Simulation summary

formula  symmetry  system  experimental value  functional  remark  result
hexagonal LaTeF  P-6m2  -  -  PET-MAD-S 1.6 (machine-learned potential)  -  V/N 24 Å³ per atom
Mo2GeSi3  C2  -  -  HSE03+SOC  -  calculated E_gap 0.0 eV
rhombohedral magnesium aluminum sulfide MgAl2S4  R-3m  -  -  r2SCAN+D3(BJ)  without LO-TO splitting  highest phonon wavenumber at q = 0 (without LO–TO splitting) 602 cm^-1
TiTa4  R-3m  -  -  r2SCAN+SOC  -  mean density of states in a window of roughly ±0.2 eV centred on E_F 1.490 states/eV per atom
monoclinic In3BSbPAs2  Cm  -  -  HSE  -  calculated E_gap 0.0 eV
TaV3Mo4  Pmmm  -  -  GGA-PBEsol  without LO-TO splitting  highest phonon wavenumber at q = 0 (without LO–TO splitting) 298 cm^-1
Mg6ZnO7  R-3m  -  -  GGA-PBEsol  -  polarization-averaged long-wavelength refractive index 1.843; signed birefringence (n_ε − n_ω) -0.013
MgScPtAu  F-43m  on the lattice of MgScPtCu  -  HSE  without LO-TO splitting  highest phonon wavenumber at q = 0 (without LO–TO splitting) 296 cm^-1
M-YTaO4  -  -  YTaO4 (P2/c): volume = 12.25 Å³/atom (diffraction)  r²SCAN  -  V/N 12 Å³ per atom
orthorhombic potassium barium bismuth oxide KBa2BiO5  Immm  biaxial ε_∥ = -2%, (010) plane  -  GGA-PBEsol  -  V/N 18 Å³ per atom
Bi2Te3-type In2Te3  R-3m  +3% uniaxial strain along [11-20]  -  r2SCAN+D3(BJ)  without LO-TO splitting  highest phonon wavenumber at q = 0 (without LO–TO splitting) 153 cm^-1
tetragonal Ca-Ag-In compound Ca2AgIn  P4/mmm  -  -  r2SCAN+SOC  doubtful  average Fermi velocity 5.803 10⁵ m/s